Q: What does PBEsol give for monoclinic Mn5C2 [C2/c, monoclinic] (biaxially strained by +3% in the (001) plane)?
A: The computed E_gap is 0.0 eV.

Task: estimate the rev-vdW-DF2 result for 3R-MoTe2 (remark: doubtful).
Answer: directional harmonic mean hole mass ⟨1/m_h*⟩⁻¹ 1.358 mₑ

Task: estimate the r2SCAN result for orthorhombic Ag3CuAl8 [C222, orthorhombic] (biaxially strained by +1.6% in the (001) plane).
Answer: longest Ag bond length in the first coordination shell 2.817 Å and lattice strain perpendicular to the (001) planes -1.666 %

Task: estimate the MACE-MPA-0 (machine-learned potential) result for trigonal Cr2WMoN4 [P3m1, trigonal] (ordered, space group P3m1, 4% unlike pairs).
Answer: ΔH_f -0.4 eV/atom

Q: What does PBE+D3(BJ) give for hexagonal InGaSe2 [P-6m2, hexagonal]?
A: The CBM effective mass is 0.08 mₑ.

Task: estimate the HSE06 result for V2SSe3 [P3m1].
Answer: magnetization M 0.3 μ_B/atom

Q: What does SevenNet-0 (machine-learned potential) give for delafossite CuRhO2 [R-3m]?
A: The lowest q = 0 optical phonon frequency ν_opt (minus sign if imaginary) is 96.96 cm-1.

Q: What does r2SCAN give for NiTa2O6 [P-1] (+2% biaxial strain in the (001) plane)?
A: The max. atomic spin moment m_s is 1.633 μB.
Experimentally, NiTa2O6 (P42/mnm) has an ordered moment of 1.93 μB (for Ni, at 2 K, by neutron diffraction, on a powder).